Task: estimate the DFT-LDA result for VCaBaO₄ (I4mm) (lattice parameters set to SrCaVO₄ values).
Answer: mean NN distance 2.017 Å and ⟨d⟩ from the Ba site to its 9 NNs 2.604 Å

Task: estimate the DFT (PBEsol) result for ordered MgS₀.₅Se₀.₅ (P4̄m2) ((001) in-plane biaxial strain of +2%, no out-of-plane cell relaxation).
Answer: mean NN distance 2.521 Å, shortest center-to-vertex distance in the Se coordination polyhedron 2.586 Å and maximum first-shell Se–neighbour separation r_max 2.586 Å

Q: What does DFT-LDA give for ordered In₀.₇₅Ga₀.₂₅Sb₀.₂₅P₀.₇₅ (R3m) ((0001) plane strained biaxially by -1%)?
A: The volume is 25.1 Å³/atom.

Task: estimate the HSE06@PBE result for orthorhombic TaNaO₃ (Pnma) (6 GPa).
Answer: computed energy gap 4.74 eV
Measurements on TaNaO3 (orthorhombic perovskite, Pnma) at ambient pressure find a band gap of 4.0 eV.

Q: What does LAK give for Ti7C3N4 (I4mm) (at 3 GPa)?
A: The mean density of states in a window of roughly ±0.4 eV centred on EF is 0.314 states/eV per atom.

Task: estimate the PBE+D3(BJ)-ATM+SOC result for an isolated sheet of GeSSe (ε_biax = +1% in plane) (remark: doubtful).
Answer: EA 5.92 eV

Q: What does PET-OMat-S (machine-learned potential) give for TiScN₂ (P4mm)?
A: The polycrystalline shear modulus in the Voigt-Reuss-Hill approximation is 160.4 GPa, the Young's modulus (Voigt–Reuss–Hill average) is 388.0 GPa, the maximum phonon frequency at Γ (simulation cell) is 589.6 cm-1 and the total energy with respect to the P4/mmm configuration with 22% unlike-atom pairs is 1.264 meV per atom.

Task: estimate the DFT-LDA result for Al₂NP (R3m) (uniaxially strained by -2.25% along [0001], zero transverse strain).
Answer: computed energy gap 0.00 eV

Q: What does AM05 give for NbGe₂ (Fddd) (remark: doubtful: it includes the strain energy of another functional's geometry)?
A: The enthalpy of formation is -0.42 eV per atom.
Experiment gives NbGe2 (P6222) a formation enthalpy of -20.8 kcal/mol (298 K).

Task: estimate the WC result for a sheet of Pb2SSe (-0.75% biaxial strain in its plane).
Answer: E(ε) − E(0) 1.401 meV per atom and mean in-plane 2D stress (positive = tensile) -0.667 N/m

Task: estimate the DFT (PBE) result for an isolated sheet of ZrHf₂S₆ (ε_biax = +2% in plane).
Answer: EA 5.11 eV

Task: estimate the PET-OMAD-S (machine-learned potential) result for bcc Pd.
Answer: volume 14.7 Å³/atom
In the lab, Pd (Fm-3m) shows a volume of 14.75 Å³/atom (diffraction).

Task: estimate the DFT (PBEsol) result for HfTi2N3 (P-3m1).
Answer: mean density of states in a window of roughly ±0.2 eV centred on EF 0.351 states/eV per atom

Task: estimate the PET-OMAD-S (machine-learned potential) result for In2Ga2N3As (Pm).
Answer: enthalpy of formation -0.15 eV per atom

Q: What does DFT-LDA give for CoTiSi (Pnma)?
A: The mean density of states in a window of roughly ±0.4 eV centred on EF is 0.752 states/eV per atom.

Task: estimate the PBE+D3(BJ) result for ordered Zr₀.₅Ti₀.₅Se₂ (P3̄m1).
Answer: mean density of states in a window of roughly ±0.4 eV centred on EF 0.274 states/eV per atom

Q: What does rev-vdW-DF2 give for graphite (C) (P6₃/mmc)?
A: The volume is 8.7 Å³/atom.
As measured, it has a volume of 8.82 Å³/atom (diffraction).

Q: What does PBE+D3(BJ) give for VWS₂Se₂ (P6̄m2) (uniaxial strain ∥ [11̄00]: +2%)?
A: The total magnetic moment per atom is 0.12 μB per atom.

Task: estimate the vdW-DF result for Ta3Mo3N4 (P4mm) (remark: doubtful: it includes the strain energy of another functional's geometry).
Answer: enthalpy of formation -0.82 eV per atom

Task: estimate the DFT-LDA result for ZrSi2O6 (C222).
Answer: computed energy gap 4.77 eV

Q: What does SevenNet-l3i5 (machine-learned potential) give for NiCo₃GeSi₃ (Pm) (remark: doubtful: it relaxed to a cell whose proportions differ from the given one's by over 8%; without LO-TO splitting)?
A: The highest Γ-point phonon frequency is 408 cm-1.

Q: What does HSE06 hybrid DFT give for a sheet of HfZrTiSe6 (+0.75% biaxial strain in its plane)?
A: The EA is 4.96 eV.

Q: What does revPBE give for InCuO₃ (R3m) (remark: doubtful: it includes the strain energy of another functional's geometry)?
A: The enthalpy of formation is -0.80 eV per atom.

Q: What does r2SCAN meta-GGA give for a sheet of MoTe2 (+0.8% uniaxial strain in its plane, at right angles to a shortest lattice vector)?
A: The lowest zone-center optical phonon frequency (negative if imaginary) is 117.0 cm-1.